First-principles data

compound  symmetry  case  observed  functional  mean atomic volume [Å3/atom]
hexagonal Au$_3$InSb  P$\bar{6}$m2  -  -  hybrid DFT (HSE06)  22.3
monoclinic Zr2SSeTe2  Pm, monoclinic  -  -  optB88-vdW  28.1
alpha-MgH2  P42/mnm  at 4.5 GPa  MgH2 (P42/mnm) at ambient pressure: volume 10.27 Å³/atom (diffraction)  DFT (LDA)  9.0
RbLi2BiBr6  R-3  -  -  SCAN+rVV10  33.9